Simulation summary

LaBiIn2O6 [R32] by PBEsol -> average electron effective mass 0.64 m₀
rhombohedral In$_2$TeSe [R3m] by PET-OMAD-S+D3(BJ) (machine-learned potential) -> Hill-averaged shear modulus G$_H$ 15.58 GPa, Hill-averaged Young's modulus 40.32 GPa, elastic constant C$_{11}$ 61.28 GPa, elastic constant C$_{12}$ 23.08 GPa, elastic constant C$_{13}$ 17.86 GPa, elastic constant C$_{33}$ 54.87 GPa
orthorhombic TaNbO$_5$ [Pmm2] by MS2 -> computed smallest valence-to-conduction band gap at the same k-point 2.915 eV
orthorhombic ZrSiO$_4$ [Cmmm] by PET-OMAD-S (machine-learned potential) -> Hill-averaged shear modulus G$_H$ 125.0 GPa, Hill-averaged Young's modulus 320.3 GPa, ν$_H$ 0.281, aggregate compressional wave velocity V$_P$ 9.113 km/s, transverse sound velocity v$_t$ of the polycrystalline aggregate 5.031 km/s, Debye temperature Θ$_D$ from the average sound velocity 767.9 K; vs measured: ZrSiO4 (I41/amd): Debye temperature 718 K (single crystal, from elastic constants, mean sound speed from measured single-crystal elastic constants); ZrSiO4 (phase not stated): Poisson's ratio 0.25 (298 K); ZrSiO4 (zircon (metamict)): transverse speed of sound 4.086 km/s (298 K, metamict, radiation-damaged; Hill average, ultrasonic pulse); ZrSiO4 (zircon, I41/amd): shear modulus 98.5 GPa (293 K, resonant ultrasound spectroscopy), Young's modulus 165 GPa (ceramic, 298 K); ZrSiO4 (zircon, metamict): longitudinal speed of sound 8.308 km/s (single crystal, 298 K, metamict (radiation-damaged), Hill average from single-crystal elastic constants, ultrasonic pulse)
trigonal ScGe$_2$SbSe$_5$ [P3m1] by GW (G₀W₀@PBE) -> computed smallest valence-to-conduction band gap at the same k-point 0.922 eV
tetragonal Pt$_2$NBr [P$\bar{4}$m2] by r2SCAN -> ΔH$_f$ 0.40 eV/atom
hexagonal diamond Si [P63/mmc] by rSCAN -> hole effective mass (harmonic mean over directions) 0.261 m₀; vs measured: Si (Fd-3m): hole mass 0.49 m_e (300 K)
rhombohedral CdHgSeTe [R3m] by PBE -> lowest optical phonon frequency at Γ (imaginary shown as negative) 26.94 cm-1
tetragonal Sr$_2$RuNbO$_6$ [I4/m], -3% uniaxial strain along [110], other dimensions held by PBEsol -> D(E) averaged from about 0.2 eV below to about 0.2 eV above E$_F$ 0.328 states/eV per atom, spin polarization near the Fermi level -70.68 %, max. atomic spin moment m$_s$ 0.740 μ_B, strain energy per atom 13.44 meV/atom, uniaxial tensile stress (negative in compression) -11.78 GPa
orthorhombic InGaSe$_2$ [I222], +0.5% uniaxial strain along [010] by PBEsol -> longest Ga bond length in the first coordination shell 3.373 angstrom, average transverse strain -0.107 %
CsCl-type CoSi by PBEsol -> theoretical density 6.935 g/cm³, mean nearest-neighbor separation 2.383 angstrom, a 2.752 angstrom, shortest interatomic distance involving Co 2.383 angstrom; vs measured: CoSi (P213): density 6.56 g/cm³ (300 K)
SrSc2PbO6 [P4/mmm], at 2 GPa by PBE -> volume 14.0 A^3/atom